Simulation summary

Crystal & Space group & Case & Functional & Result & lab value \\
\hline
Ga5Al2P4As3 & R3m & - & HSE & calculated minimum direct energy gap 2.041 eV; directionally averaged hole effective mass (harmonic mean) 0.239 m_0 & - \\
AlAgSe2 & P-4m2, #115 & (001)-plane biaxial strain: -1.2% & LDA & calculated minimum direct energy gap 0.861 eV & unstrained AlAgSe2 (chalcopyrite, I-42d): band gap = 2.55 eV \\
ScSbO4 & P21/c, #14 & - & HSE & calculated minimum direct energy gap 4.086 eV; directionally averaged hole effective mass (harmonic mean) 1.761 m_0 & - \\
TeCl3 & Cm, #8 & under 4 GPa & r²SCAN+D3(BJ) & calculated minimum direct energy gap 3.032 eV & - \\
kesterite-type ZnCu2GeSe4 & - & - & HISS+SOC & calculated minimum direct energy gap 1.390 eV & band gap = 1.38 eV (powder, diffuse reflectance) \\
Zn2SeTe & P3m1 & at 0.5 GPa & HSE & calculated minimum direct energy gap 1.477 eV & ZnSe0.5Te0.5 (alloy, F-43m) at ambient pressure: band gap = 2.3 eV \\
NaLiSe & R-3m & - & LDA & calculated minimum direct energy gap 2.596 eV & - \\
Sc2Se2Te & Immm & - & LDA & calculated minimum direct energy gap 0.980 eV & - \\
ScNa2SbSe4 & P2/m, #10 & - & HSE & calculated minimum direct energy gap 1.877 eV & - \\
ordered Al0.75Ga0.25O & P1, #1 & - & HSE12 & calculated minimum direct energy gap 4.029 eV & - \\
orthorhombic V2O5 & Pmmn, #59 & +3% [010] uniaxial strain & GW (G0W0@r²SCAN) & calculated minimum direct energy gap 3.866 eV & unstrained V2O5 (Pmmn): smallest direct gap = 2.3 eV (powder, diffuse reflectance) \\
RbAsS2 & Cc, #9 & (010)-plane biaxial strain: +2% & HSE & calculated minimum direct energy gap 2.852 eV & - \\
Hf2SnSiO8 & P2/m, #10 & - & PBE0 & calculated minimum direct energy gap 4.763 eV & - \\
SnSi2 & I-4m2 & - & r²SCAN & calculated minimum direct energy gap 0.472 eV & - \\
CsSr2NaCl6 & R3, #146 & same cell size and shape as NaSr2TlCl6 & vdW-DF2 & calculated minimum direct energy gap 4.732 eV & - \\
HfBaAs2O8 & C2/m, #12 & - & HSE & calculated minimum direct energy gap 6.157 eV & - \\